First-principles data

Measurements on TmFeO3 (Pnma) find a volume of 11.10 Å³/atom (diffraction). At the r²SCANh level, orthoferrite TmFeO3 shows a volume per atom of 10.8 Å3/atom.
Experimentally, C (P63/mmc) has a volume of 8.82 Å³/atom (diffraction). According to revTPSS, graphite (C) (P6_3/mmc) (remark: it relaxed far from the starting structure) has a volume per atom of 39.6 Å3/atom.